compound & space group & system & experiment & functional & result \\
\hline
O2 Ti1 & Fd-3m & +2.4% biaxial strain in (001), no Poisson relaxation & unstrained O2 Ti1 (rutile, P42/mnm): static permittivity = 100 (298 K) & DFT-PBEsol & static dielectric constant 8 \\
Ga4 N1 P1 Sb2 & R3m & - & - & MS2 & cell volume per atom 22 Å³/atom \\
CeNi4Si & Cmmm & +1.5% biaxial strain in the (001) plane & - & DFT-PBE & maximum distance from Ce to its first-shell neighbors 3.255 Å; out-of-plane strain ε_⊥ for the (001) orientation -1.250 % \\
Ba2FeNbO6 & P4/mmm & - & - & SevenNet-l3i5 (machine-learned potential) & elastic tensor component C44 85.24 GPa; Poisson's ratio (Hill) 0.255; isotropic aggregate V_P 6.364 km s⁻¹; isotropic aggregate V_S 3.650 km s⁻¹; Debye temperature from elastic constants 500.8 K \\
γ-CuI & - & (111)-plane biaxial strain: -2.25% & unstrained CuI (sphalerite, F-43m): band gap = 2.95 eV (298 K, direct) & DFT (LDA) & computed band-gap energy 1.1 eV \\
As2 Ga1 In2 Sb1 & I-4m2 & - & - & DFT-PBE & crystal density 5.315 g/cm³; average distance from each atom to its closest neighbor 2.645 Å; cell length a 4.380 Å; c 18.60 Å; mean distance between the antimony site and the 4 closest atoms 2.812 Å \\
HgZn3Se4 & P3m1 & - & - & PET-OMat-S+D3(BJ) (machine-learned potential) & G_VRH 21.92 GPa; Young's modulus (Voigt–Reuss–Hill average) 58.31 GPa; elastic tensor component C11 83.73 GPa; elastic tensor component C12 44.08 GPa; elastic tensor component C13 37.59 GPa; elastic tensor component C33 110.5 GPa \\
BiTe & R-3m & +2.25% biaxial strain in the (0001) plane & unstrained BiTe (P-3m1): volume = 33.89 Å³/atom (diffraction) & DFT-PBEsol & cell volume per atom 32 Å³/atom \\